{"compound": "Ni7Ge4", "space_group": "Imm2", "method": "r2SCAN meta-GGA", "magnetic moment [μ_B/atom]": 0.0}
{"compound": "ScGeTe₄", "space_group": "P-1, No. 2", "method": "HSE06+D3", "magnetic moment [μ_B/atom]": 0.0}
{"compound": "orthorhombic LaScO₃", "method": "HSE06 hybrid DFT", "magnetic moment [μ_B/atom]": 0.0}
{"compound": "Li₂Mn₃O₇ (lithium manganese oxide)", "space_group": "P-1, No. 2", "method": "r2SCAN meta-GGA", "magnetic moment [μ_B/atom]": 0.0}
{"compound": "YZn3Ga", "space_group": "I4mm", "method": "r2SCAN meta-GGA", "magnetic moment [μ_B/atom]": 0.0}
{"compound": "Fe13Ti7O30", "space_group": "P1", "method": "r²SCAN+U", "magnetic moment [μ_B/atom]": 0.2}
{"compound": "beta-Li₂TiO₃", "space_group": "C2/c, No. 15", "method": "r2SCAN meta-GGA", "magnetic moment [μ_B/atom]": 0.0}
{"compound": "Y₅SnTe₄ (yttrium tin telluride)", "space_group": "I4/m, No. 87", "method": "r²SCAN+rVV10", "magnetic moment [μ_B/atom]": 0.0}
{"compound": "Ta₂Fe₃Ge (tantalum iron germanide)", "space_group": "P6₃/mmc, No. 194", "method": "r2SCAN meta-GGA", "magnetic moment [μ_B/atom]": 0.0}
{"compound": "Pr₂NiMnO₆ (praseodymium nickel manganese oxide)", "space_group": "P2₁/c, No. 14", "method": "r²SCAN+U", "remark": "4f moments left out", "magnetic moment [μ_B/atom]": 0.5, "measured": "saturation moment per atom 0.548 μB (polycrystal, 5 K, magnetisation to 5 T)"}
{"compound": "Ge₅Te₆", "space_group": "R-3m, No. 166", "method": "HSE06+D3", "magnetic moment [μ_B/atom]": 0.0}
{"compound": "ZrTe₂ (zirconium telluride)", "space_group": "P-3m1, No. 164", "method": "vdW-DF-cx", "magnetic moment [μ_B/atom]": 0.0}